When pyrite-type NiS<sub>2</sub> (Pa-3, cubic) (-1% isotropic strain within the (001) plane) is calculated with LDA, the V/N is 13 Å3/atom. Experiment gives unstrained NiS2 (Pa-3) a volume of 15.24 Å³/atom (135 K, diffraction).

When Mg2SSe (P-4m2) is calculated with AM05, the C33 is 62.95 GPa, the C44 is 25.40 GPa, the Poisson's ratio (Voigt–Reuss–Hill average) is 0.348, the longitudinal sound velocity v<sub>l</sub> (polycrystalline) is 5.235 km s⁻¹, the transverse acoustic velocity v<sub>T</sub> in polycrystalline form is 2.528 km s⁻¹ and the Debye temperature Θ<sub>D</sub> from the average sound velocity is 291.2 K.

When Sn<sub>2</sub>Fe (Fmmm, orthorhombic) is calculated with PW91, the magnetic moment is 0.0 μB/atom.

We ran PBE+D3 on ordered Cd<sub>0.5</sub>Zn<sub>0.5</sub>SnO<sub>2</sub> (I4mm, tetragonal) (remark: doubtful) and found that its effective mass of electrons is 0.56 mₑ.

When Ta (Im-3m) (+1.5% biaxial strain in the (001) plane, other dimensions held) is calculated with PBEsol (remark: doubtful), the energy relative to the unstrained structure is 10.46 meV atom⁻¹.

When W5Mo (Cmmm) (-3% uniaxial strain along [100]) is calculated with PBE, the energy relative to the unstrained structure is 18.64 meV atom⁻¹ and the σ<sub>uniaxial</sub> (tensile > 0) is -12.60 GPa.

When W2Nb2Se7Te (Pm) is calculated with PBE+D3(BJ), the V/N is 21 Å3/atom.

We ran PBE on an isolated sheet of GeSe (in-plane strain: +0.75%, biaxial) and found that its ionization potential is 4.7 eV.